First-principles data

With r²SCAN, we obtain for tetragonal Bi2Pd a ΘD (elastic) of 125.8 K. As measured, it has a Debye temperature of 136 K (calorimetric, low-temperature specific heat).
Calculations on orthorhombic HfTiCN (space group #51) with r²SCAN yield a formation enthalpy of -1.28 eV/atom.
With rVV10, we obtain for CuPbSeTe (space group Amm2) an electronic DOS in a window of about ±0.4 eV centered on the Fermi energy of 0.478 states/eV per atom and a frequency of the highest optical mode at Γ in the computed cell of 177.7 cm⁻¹.
Calculations on ilmenite-type NaNbO3 (space group R-3) with optB86b-vdW yield a V/N of 12.8 Å3/atom. In the lab, NaNbO3 (R-3) shows a volume of 12.83 Å³/atom (diffraction).
With HSE06, we obtain for trigonal K2RuO2F (space group #164) (remark: doubtful: the result may have an error that comes from the set-up or the analysis) a lowest zone-centre optic mode frequency (negative when imaginary) of -188.3 cm⁻¹.
With HSE06, we obtain for tetragonal ZnIn2 (space group #140) an electronic DOS in a window of about ±0.2 eV centered on the Fermi energy of 0.370 states/eV per atom.
With HSE06, we obtain for HfZrCu2 (space group P4mm) (remark: without LO-TO splitting) a highest phonon wavenumber at q = 0 (without LO–TO splitting) of 206 cm⁻¹.
Calculations on chalcopyrite MgSiN2 (space group I-42d) (at 20 GPa) with G0W0+BSE yield a n_BSE(589 nm) of 2.076.
Calculations on 1T-PdSe2 (space group P-3m1) with PBEsol+DMFT yield a highest long-lived on-site d-electron moment in the paramagnetic (PM) phase of 0.020 μB, a maximum instantaneous local moment of a d shell of 0.951 μB and a ratio of the quasiparticle effective mass to the band mass of 1.036.
Calculations on orthorhombic Cr3Fe3Ir2N2 (space group #69) with PBEsol (remark: doubtful) yield an electronic DOS in a window of about ±0.4 eV centered on the Fermi energy of 1.010 states/eV per atom, a spin polarization near the Fermi level of -23.29 %, a GH of 165.7 GPa, a Hill-averaged Young's modulus of 410.6 GPa, a frequency of the highest optical mode at Γ in the computed cell of 723.7 cm⁻¹ and a highest spin magnetic moment among all atomic sites of 1.565 μB.
With r²SCAN, we obtain for trigonal SrSi2 (strontium disilicide) (space group #164) a density ρ of 3.384 g cm⁻³, a mean NN distance of 2.674 Å, a length of lattice vector a of 3.975 Å, a c-axis length of 5.158 Å and a minimum Sr–neighbor distance d_min of 3.169 Å. Measurements on SrSi2 (phase not stated) find a density of 3.35 g/cm³ (cubic).
Calculations on monoclinic ordered GaP0.4As0.6 (space group #5) with GFN1-xTB (tight binding) yield a GH of 32.71 GPa, a Hill-averaged Young's modulus of 83.31 GPa, a VRH Poisson's ratio of 0.274, a Vickers hardness HV from an empirical formula of 4.939 GPa, an isotropic aggregate VP of 4.818 km/s and a polycrystalline transverse sound velocity of 2.690 km/s.
With rVV10, we obtain for rhombohedral GePTe3 (space group #148) (biaxially strained by -3% in the (0001) plane) a length of lattice vector a of 6.874 Å, a c-axis length of 22.34 Å, a density ρ of 5.300 g cm⁻³, a mean NN distance of 2.587 Å, a shortest Te–X distance (X in the first shell) of 2.620 Å and a longest center-to-vertex distance in the Te coordination polyhedron of 2.641 Å.
With PBEsol, we obtain for monoclinic NbVB8 (space group #12) (at a pressure of 3 GPa) a lowest zone-centre optic mode frequency (negative when imaginary) of 236.8 cm⁻¹.
With HSE06, we obtain for Au3NbSe2STe (space group Cm) a V/N of 28.4 Å3/atom.
Calculations on orthorhombic Mo2Pd5Ir (space group #38) with PBEsol yield a V/N of 14.5 Å3/atom.
Calculations on tetragonal Hf4AlPb (space group #97) with r2SCAN+rVV10 yield a V/N of 21.3 Å3/atom.
Calculations on tetragonal Ti4CrC4 (space group #87) with r²SCAN (remark: without LO-TO splitting) yield a highest phonon wavenumber at q = 0 (without LO–TO splitting) of 717 cm⁻¹.
Calculations on rhombohedral ordered Zr0.5Ti1.5Mo3Cr (space group #160) with r²SCAN yield a lowest zone-centre optic mode frequency (negative when imaginary) of 111.1 cm⁻¹.
Calculations on tetragonal AgCuAl2Te4 (space group #121) with optB88-vdW yield a computed electronic band gap of 0.50 eV.
Calculations on tetragonal Nb2RuAg (space group #123) with HSE06 yield a B0 of 210 GPa.
Calculations on hexagonal IrRh (space group #187) with HISS yield an electronic DOS in a window of about ±0.2 eV centered on the Fermi energy of 1.077 states/eV per atom and a mean Fermi velocity ⟨vF⟩ of 5.387 10⁵ m/s.
With MACE-MPA-0 (machine-learned potential), we obtain for monoclinic Ca2HfSnO6 (space group #12) a V/N of 13.0 Å3/atom.
With DD-r2SCANH, we obtain for cubic ordered ZnS0.25Se0.75 (space group #215) (at a pressure of 2 GPa) a computed electronic band gap of 3.00 eV.
With r²SCAN, we obtain for rhombohedral CSi7 (space group #146) (remark: doubtful: the cells may differ in a second way, such as a distortion that only some of them made, so their differences needn't come from the stated change) a density ρ of 2.753 g cm⁻³, a mean NN distance of 2.102 Å, a length of lattice vector a of 8.816 Å, a c-axis length of 5.607 Å and a mean distance d_avg of the 5 nearest atoms from the C site of 2.246 Å.
Calculations on half-Heusler LiAlSn (space group #216) with r²SCAN yield an orientationally averaged effective hole mass (harmonic average) of 0.117 mₑ.
With HSE06, we obtain for monoclinic CdZn2SeTe2 (space group #3) (uniaxial strain ∥ [010]: +2.4%) a length of lattice vector a of 4.152 Å, a b of 9.990 Å, a c-axis length of 4.281 Å, a density ρ of 6.108 g cm⁻³, a mean NN distance of 2.646 Å and a shortest Te–X distance (X in the first shell) of 2.675 Å.
With r²SCAN, we obtain for orthorhombic BeHgZnS3 (space group #44) a length of lattice vector a of 3.738 Å, a b of 3.748 Å, a c-axis length of 16.76 Å, a density ρ of 5.249 g cm⁻³, a mean NN distance of 2.278 Å and a shortest Hg–X distance (X in the first shell) of 2.539 Å.
With LDA, we obtain for cubic PtCu (space group #221) a V/N of 12.8 Å3/atom.
Calculations on In3GaAs3Sb (space group Pm) (+1.5% uniaxial strain along [001]) with PET-OMat-S (machine-learned potential) yield an energy relative to the unstrained structure of 1.386 meV/atom and an axial stress under uniaxial loading (tensile positive) of 1.001 GPa.
With evGW0@r2SCAN, we obtain for chalcopyrite zinc germanium arsenide (space group #122) (uniaxial strain ∥ [100]: -1%) a computed electronic band gap of 1.20 eV. As measured, unstrained ZnGeAs2 (I-42d) has a band gap of 1.15 eV.
With PBEsol, we obtain for CaPd3Au2 (space group P6/mmm) a V/N of 18.5 Å3/atom.